Task: estimate the r²SCAN result for Ag7CdIn4 in C2/m.
Answer: density 9.18 g/cm³, energy above competing phases 27 meV/atom, cohesive energy 2.60 eV/atom and states at Fermi level 0.24 per eV per atom

Task: estimate the r²SCAN result for ordered AlSb0.5As0.5 in P-4m2, No. 115.
Answer: electronic permittivity by r2SCAN 9.35

Task: estimate the r²SCAN result for Ti3Zr3Sr4O16 in I-4m2, No. 119.
Answer: net magnetic moment 0.00 μB per atom

Q: What does r²SCAN give for PtIrTi2Ge2 in P-4m2, No. 115?
A: The net magnetic moment is 0.00 μB per atom.

Q: What does r²SCAN give for Pd17Se2 in Amm2, No. 38?
A: The shear modulus is 28 GPa and the Young's modulus is 80 GPa.

Q: What does r2SCANh give for Lu15Ti7WO40H in P1, No. 1?
A: The calculated band gap is 3.70 eV.

Task: estimate the r2SCAN+U result for VCrTeO6 in P42nm, No. 102.
Answer: net magnetic moment 0.00 μB per atom

Q: What does r²SCAN give for Nb2N3 in Ia-3, No. 206?
A: The density is 6.48 g/cm³, the energy above competing phases is 85 meV/atom, the cohesive energy is 6.50 eV/atom and the states at Fermi level is 0.53 per eV per atom.

Q: What does r2SCAN with the RPA's correction give for a neutral missing carbon atom in NbTaC in P3m1, No. 156?
A: The energy of a vacancy of C with the RPA's correction is 3.44 eV.

Q: What does r²SCAN give for interstitial hydrogen in AlBe8Cu2Co in R3m, No. 160?
A: The binding energy of one added H atom is -0.63 eV, the volume that one added H atom takes up is 3.7 Å³ and the change of the cell's net moment with one H atom added is 0.00 μB.

Q: What does r²SCAN give for Hg2Ag3Sc in Amm2, No. 38?
A: The net magnetic moment is 0.00 μB per atom.

Q: What does r²SCAN give for Sr2YNbO6 in P21/c?
A: The shear modulus is 78 GPa and the Young's modulus is 198 GPa.

Task: estimate the r2SCAN+rVV10, without spin-orbit coupling, averaged at 300 K, over all directions result for TbCsTeI2 in Pnma, No. 62.
Answer: mean hole mass 1.58 mₑ

Task: estimate the r²SCAN result for Be8CaN6 in R-3, No. 148.
Answer: bulk modulus 146 GPa

Task: estimate the r²SCAN result for CdAuPd2 in P4/mmm, No. 123.
Answer: bulk modulus 147 GPa

Task: estimate the r²SCAN result for Zr2SiSe in Cmcm.
Answer: net magnetic moment 0.00 μB per atom

Task: estimate the HSE result for ordered ZnTe0.75Se0.25 in P-43m, No. 215.
Answer: calculated least direct gap 2.09 eV and calculated band gap with spin-orbit coupling 1.81 eV

Task: estimate the HSE result for Sn3HfMg2I14 in P1, No. 1.
Answer: calculated band gap 2.37 eV

Task: estimate the r²SCAN result for the (101) surface of Ta3NbRe4 in I4/mmm.
Answer: surface energy 3.67 J/m²

Task: estimate the r2SCAN+rVV10 result for α-ZnC2O4·2H2O.
Answer: net magnetic moment 0.00 μB per atom

Q: What does GW (G0W0@r2SCAN) give for Be6BPO4N4 in Pmn21, No. 31 (start: r²SCAN)?
A: The calculated band gap is 7.44 eV.

Task: estimate the r²SCAN result for MoW2N3 in P4/mmm, No. 123.
Answer: formation energy -0.47 eV per atom

Task: estimate the r²SCAN result for the (111) surface of orthorhombic BaF2 in Pnma.
Answer: surface energy 0.50 J/m²
In experiments on BaF2 (Fm-3m), the surface energy is 0.28 J/m² ((111) face, cleavage).

Task: estimate the r2SCAN+U result for MnNiCuO4 in P4122, No. 91.
Answer: largest atomic moment 2.71 μB, magnetisation 0.66 T and lead of parallel spins over the best other order 16 meV per magnetic atom

Q: What does DD-r2SCANH with spin-orbit coupling give for pyrochlore Ta2Cd2O7?
A: The calculated band gap is 4.25 eV.
Experiment gives it a band gap of 3.35 eV.

Task: estimate the r²SCAN result for Ba6Hf4O13 in P4/mmm.
Answer: volume 16.9 Å³ per atom

Q: What does r²SCAN give for MgBe3Te2Se2 in Pmn21?
A: The formation energy is -0.79 eV per atom.

Q: What does r²SCAN give for ZrO in Pm-3m?
A: The formation energy is -2.68 eV per atom.

Q: What does r²SCAN give for interstitial hydrogen in GdB3O6 in R3, No. 146 (remark: may include the filling of a band)?
A: The binding energy of one added H atom is -2.14 eV.

Q: What does r²SCAN give for Ba7Sr6Hg(O2)14 in P1?
A: The bulk modulus is 74 GPa.

Q: What does r²SCAN give for RuZn6Hg10LiO18 in P1, No. 1?
A: The bulk modulus is 39 GPa.

Q: What does r²SCAN give for RuCa2O4 in Pbam, No. 55?
A: The largest atomic moment is 1.14 μB, the magnetisation is 0.00 T and the lead of parallel spins over the best other order is -35.7 meV per magnetic atom.
Experimentally, RuCa2O4 (Pbca) has an ordered moment of 1.3 μB (for Ru, by neutron diffraction, on a powder).